First-principles data

When Rb2MnCl4 [I4/mmm] is calculated with PET-OMat-S (machine-learned potential) (remark: not the ground state), the atomic volume is 30.5 Å³/atom. In the lab, it shows a volume of 29.40 Å³/atom (diffraction).